DFT results

With PET-OMat-S (machine-learned potential), we obtain for Mn3Fe intermetallic (Pm-3m) a volume per atom of 11 Å³/atom.
Calculations on Al4P2NAs (Pm) with PET-OMat-S (machine-learned potential) yield a volume per atom of 18 Å³/atom.
In experiments on Cu3Pd (Pm-3m), the volume is 12.56 Å³/atom (diffraction). Calculations on L12 Cu3Pd with MEAM (force field) yield a volume per atom of 12 Å³/atom.
With PET-OMat-S+D3(BJ) (machine-learned potential), we obtain for Mg2Hg2Se3S (Fmm2) a volume per atom of 27 Å³/atom.
Experiment gives ZrSi (Pnma) a volume of 17.41 Å³/atom (diffraction). Calculations on alpha-ZrSi (Pnma) with PET-OMAD-S (machine-learned potential) yield a volume per atom of 17 Å³/atom.
Calculations on KAgAlF5 (Pmmm) with PBE yield a volume per atom of 16 Å³/atom.
With PBE, we obtain for Sn2Si3Ge5 (P3m1) a volume per atom of 25 Å³/atom.
Calculations on zinc cadmium tungsten nitride (Zn5CdW2N8) (P1) with PBEsol yield a volume per atom of 13 Å³/atom.